Simulation summary

* Sn4S5Se3 (space group Cm), -3.6% strain along the [010] axis, no transverse cell relaxation: HSE06@PBE computed Eg 0.88 eV; vs observed: unstrained SnS1.25Se0.75 (alloy, P-3m1): optical gap = 1.71 eV (300 K, piezoreflectance)
* MgSc2SiO6 (space group P-6m2): GW (G₀W₀@PBE) computed Eg 3.73 eV
* Fe3CoNi2B6 (space group Amm2): MACE-MPA-0 (machine-learned potential) ΔHf -0.29 eV atom⁻¹
* Sn3C (space group P-3m1): DFT-LDA theoretical density 6.677 g/cc, mean NN distance 2.522 Å, lattice parameter a 3.540 Å, c lattice constant 16.87 Å, mean first-shell distance at the Sn site 3.035 Å
* W4HfSi7 (space group Amm2), at 4 GPa: PET-MAD-S 1.6 (machine-learned potential) V/N 14.1 Å3/atom
* GaBAsSb (space group R3m): revPBE (remark: without LO-TO splitting) ω_max(Γ) 673 cm^-1
* Pt3PdGeSi3 (space group Pm), (100) in-plane biaxial strain of +1.5%: GGA-PBEsol longest Pd bond length in the first coordination shell 3.012 Å, out-of-plane strain ε⊥ for the (100) orientation -1.420 %
* Hg3Zn5Se8 (space group Pm), -1% biaxial strain in the (001) plane: GGA-PBE lattice parameter a 7.194 Å, cell parameter along the b axis 4.140 Å, c lattice constant 14.07 Å, theoretical density 6.273 g/cc, mean NN distance 2.520 Å, d_min(Se–first shell) 2.465 Å
* SnGeS2TeSe, 2D sheet, uniaxially strained in-plane by +2%, normal to a shortest lattice vector: PBE+rVV10L WF 5.28 eV
* PtZrTiS6, 2D sheet, biaxially strained in plane by +1.5%: PBE+SOC VBM depth below vacuum 6.25 eV
* CdPbS2 (space group Pmmn): GGA-PBEsol theoretical density 7.006 g/cc, mean NN distance 2.728 Å, lattice parameter a 3.952 Å, cell parameter along the b axis 5.781 Å, c lattice constant 7.961 Å, average Cd-site bond length (6 nearest neighbors) 2.751 Å
* Mg3ZnSe4 (space group R-3m), shear strain of +2.25% between the [0001] and [1-100] directions: PET-OMat-S (machine-learned potential) elastic strain energy 1.033 meV per atom, stress in shear 0.741 GPa
* In4Ga4SSe7 (space group Pm): r²SCAN+rVV10 computed minimum direct band gap 0.916 eV
* SnSi3Ge4 (space group Amm2), +1.2% biaxial strain in the (001) plane: r²SCAN elastic strain energy 2.693 meV per atom, average in-plane normal stress (+ tensile, − compressive) 1.645 GPa
* LaBi2ScO6 (space group R3): PET-OMat-S (machine-learned potential) modulus of rigidity (Hill average) 23.01 GPa, Young's modulus E in the Hill approximation 62.83 GPa, C11 127.7 GPa, C12 92.22 GPa, C13 43.15 GPa, C33 106.2 GPa
* rubidium hexafluoronickelate(IV) (Rb2NiF6) (space group Fm-3m): GGA-PBE ε(0) 5.4